Calculated properties

Experiment gives unstrained AgGaTe2 (I-42d) a band gap of 1.15 eV. DD-RSH-CAM gives chalcopyrite AgGaTe₂ (shear strain of +2.4% between the [100] and [001] directions) a theoretical bandgap energy of 1.33 eV.
r2SCAN gives CsLiZrBr4Cl2 in C2 (remark: without LO-TO splitting) a top zone-centre optical mode of 314 cm⁻¹.
vdW-DF-cx predicts that PtS₂Cl₂ in C2/m, no. 12 (remark: doubtful) has a directionally averaged hole effective mass (harmonic mean) of 0.561 m0.
PET-OMat-S (machine-learned potential) predicts that MgCd₂Te₃ in Cc, no. 9 has a lowest q = 0 optical phonon frequency ν_opt (minus sign if imaginary) of 28.22 cm⁻¹.
WC predicts that SrPbTe2 in R-3m (remark: doubtful: it includes the strain energy of another functional's geometry) has an E_form of -1.02 eV atom⁻¹.
Measurements on unstrained BaFeO3 (cubic perovskite, Pm-3m) find a saturation moment per atom of 0.7 μB (powder, in a saturating field, magnetisation). HSE06 gives cubic BaFeO₃ in Pm-3m, no. 221 (under biaxial strain of -1.2% in the (111) plane) a net magnetic moment μ of 0.80 μB/atom.
r2SCAN gives Ba₂HfOS₃ in Immm, no. 71 a theoretical minimum direct band gap of 2.031 eV.
PET-OMat-S (machine-learned potential) gives MgZrZn6 in P4/mmm a stiffness matrix element C44 of 51.62 GPa, a ν (Hill average) of 0.259, a polycrystalline longitudinal sound velocity of 4.527 km/s, a speed of sound (shear waves, polycrystal) of 2.584 km/s and a Debye temperature ΘD from the average sound velocity of 334.7 K.
r2SCAN gives CaTiF6 in Fm-3m a mean high-frequency relative permittivity of 2.049, a static refractive index n(0) averaged over directions of 1.432 and a linear birefringence (e-ray index minus o-ray index) of 0.000.
r2SCAN gives Nb₂TaMo₃ in P2/m, no. 10 an electrical resistivity at 300 K of 6.5 μΩ cm.
PBEsol gives wurtz-stannite AgCd₂GaSe₄ in Pmn2₁, no. 31 a speed of sound (shear waves, polycrystal) of 1.703 km/s and a Debye temperature ΘD from the average sound velocity of 192.4 K.
r2SCAN+D3(BJ) predicts that YLu₂F₃Br₆ in C2/m, no. 12 (+1% uniaxial deformation along [001], cell otherwise fixed) has a lowest q = 0 optical phonon frequency ν_opt (minus sign if imaginary) of 41.06 cm⁻¹.
HSE06 predicts that Ba₆ZrTe₃Se₅ in Fmm2, no. 42 has a theoretical bandgap energy of 2.31 eV.
MS1 predicts that CsZnP in P-6m2, no. 187 has an E_form of -0.40 eV atom⁻¹.
r2SCAN predicts that Ru3As7P5 in P1 has a maximum zone-centre phonon frequency ω_max of the modelled cell of 427.3 cm⁻¹ and an energy of mixing ΔE_mix (reference states: RuP₄ and RuAs₄, both in space group P-1) of 32.28 meV/atom.
PET-OMat-S (machine-learned potential) predicts that ZrAg5 in Cmmm (on the lattice of ZrPd5) (remark: without LO-TO splitting) has a top zone-centre optical mode of 223 cm⁻¹.
rev-vdW-DF2 predicts that FePd₂Cu in P4/mmm, no. 123 (uniaxial strain ε = +1.5% along [001]) has an atomic volume of 13.5 Å^3/atom.
r2SCAN predicts that NiAs-type PtSn has a lowest q = 0 optical phonon frequency ν_opt (minus sign if imaginary) of 74.39 cm⁻¹.
r2SCAN gives BaCaZn₂Sn₂ in P-3m1, no. 164 (remark: without LO-TO splitting) a top zone-centre optical mode of 187 cm⁻¹.
MACE-MPA-0 (machine-learned potential) predicts that BaSrScAsO6 in F-43m has a shear modulus (VRH average) of 97.74 GPa, a Young's modulus (Voigt–Reuss–Hill average) of 240.8 GPa, a stiffness matrix element C11 of 263.2 GPa, a stiffness matrix element C12 of 93.00 GPa, a stiffness matrix element C44 of 107.2 GPa and a ν (Hill average) of 0.232.
LDA gives SbSeBr in P6₃mc, no. 186 a theoretical minimum direct band gap of 0.791 eV.
MS0 predicts that SrZnOTe in P6₃mc, no. 186 has a directionally averaged hole effective mass (harmonic mean) of 0.318 m0.
LDA predicts that CaLaS₂ in P4/mmm, no. 123 has a B0 of 82 GPa.
As measured, CuSbS2 (orthorhombic chalcostibite, Pnma) has a highest zone-centre phonon of 332 cm⁻¹ (film, Raman spectroscopy). PBEsol predicts that chalcostibite CuSbS₂ (+3.6% uniaxial deformation along [100], cell otherwise fixed) (remark: without LO-TO splitting) has a top zone-centre optical mode of 329 cm⁻¹.
r2SCAN gives Ba₂AlBiO₆ in Fm-3m, no. 225 an E_form of -2.45 eV atom⁻¹.
HSE06 predicts that InGa₂N₂As in P3m1, no. 156 (under biaxial strain of +2.4% in the (10-10) plane) has a near-Fermi-level density of states (DOS, window half-width ≈ 0.2 eV) of 0.062 states/eV per atom, an elastic strain energy of 11.30 meV/atom and an avg. in-plane stress (+ = tension) of 4.838 GPa.
PBEsol gives V8Rh in I4/mmm (+2.4% uniaxial strain along [001]) a near-Fermi-level density of states (DOS, window half-width ≈ 0.2 eV) of 1.071 states/eV per atom, an elastic strain energy of 4.596 meV/atom and a longitudinal stress in uniaxial tension (+) or compression (−) of 5.173 GPa.
SCAN predicts that NbTa₂ in Fd-3m, no. 227 has a near-Fermi-level density of states (DOS, window half-width ≈ 0.2 eV) of 1.153 states/eV per atom.
MACE-MPA-0 (machine-learned potential) gives VW₂ in I4/mmm, no. 139 (remark: without LO-TO splitting) a top zone-centre optical mode of 282 cm⁻¹.
BEEF-vdW gives Sc3CoIn2 in P4/mmm (+2.4% biaxial strain in the (110) plane, other dimensions held) a near-Fermi-level density of states (DOS, window half-width ≈ 0.2 eV) of 0.538 states/eV per atom, a spin polarization near the Fermi level of -7.21 %, a highest spin magnetic moment among all atomic sites of 1.133 Bohr magnetons and an avg. in-plane stress (+ = tension) of 3.659 GPa.
Stillinger-Weber (force field) predicts that HgZn₄Te₅ in R3m, no. 160 (uniaxial strain ε = -1.5% along [1-100]) has an elastic strain energy of 1.088 meV/atom and a longitudinal stress in uniaxial tension (+) or compression (−) of -0.764 GPa.
vdW-DF-cx gives Co₂GeS₄ in I-42m, no. 121 a net magnetic moment μ of 0.00 μB/atom.